Formula	Symmetry	Case	experiment	Theory	Mean atomic volume [Å3/atom]
rhombohedral CdSn4S3Te2	R3m, rhombohedral	-	-	PET-OMat-S (machine-learned potential)	27.3
tetragonal ZnAuMn2	P4/mmm, tetragonal	-	-	PBEsol	14.2
trigonal ordered Ta0.5Nb0.5N	P3m1, trigonal	-	-	PBE	13.2
AuCu3-type Pt3Y	-	-	volume 16.93 Å³/atom (diffraction)	SevenNet-0 (machine-learned potential)	17.6
trigonal Bi2Mg4O9	P-3c1, trigonal	-	-	PBE	11.9
hexagonal AgRu	P63/mmc, hexagonal	-	-	PBEsol	14.9
alpha-plumbous fluoride	-	-	volume 16.01 Å³/atom (diffraction)	rev-vdW-DF2	16.0
monoclinic AsSbSeTe2	Cm, monoclinic	-	-	PBE+D3(BJ)	27.5
orthorhombic Cu9Ni2As3	Amm2, orthorhombic	-	-	PBE	12.7
2H-carborundum	-	(10-10) plane strained biaxially by -1.2%	unstrained SiC (P63mc): volume 10.34 Å³/atom (diffraction)	PET-MAD-S 1.6 (machine-learned potential)	10.2
monoclinic TiTa5C6	C2/m, monoclinic	(001) plane strained biaxially by +3%	-	PET-MAD-S 1.6 (machine-learned potential)	11.3
trigonal ordered Hg0.5Mg0.5Se	P3m1, trigonal	-	-	WC	27.6
B2 AlIr	-	at 8 GPa	-	vdW-DF-C09	13.1
tetragonal Pt2PdMn	P4mm, tetragonal	-	-	MACE-MPA-0 (machine-learned potential)	15.2
tetragonal RuMnNaO4	P4322, tetragonal	-	-	PBE+U	12.2
GeSi2O6	C222	+1.6% biaxial strain in the (001) plane	-	PET-MAD-S 1.6 (machine-learned potential)	14.7
orthorhombic InTiBaSi2	Cmmm, orthorhombic	-	-	PBE	23.5
rhombohedral SnSi4CGe4	R3m, rhombohedral	at 1 GPa	-	PBEsol	20.0
orthorhombic ordered W0.5Mo0.5O3	Amm2, orthorhombic	under uniaxial strain of +3% in the [010] direction	-	PBE	14.7
orthorhombic ordered MgSe0.8Te0.2	Imm2, orthorhombic	-	-	PBEsol	27.5
rhombohedral NiRuSi4	R-3m, rhombohedral	-	-	MACE-MPA-0 (machine-learned potential)	14.4
orthorhombic lithium monosilicide	Immm, orthorhombic	-	LiSi (I41/a): volume 15.70 Å³/atom (293 K, diffraction)	SCAN	19.0
W3Ag	P2/m	at 5 GPa	-	PBE	16.1
orthorhombic ordered W0.25Mo0.75S2	Pmm2, orthorhombic	(010) plane strained biaxially by -2%	-	PBE+D3(BJ)	16.7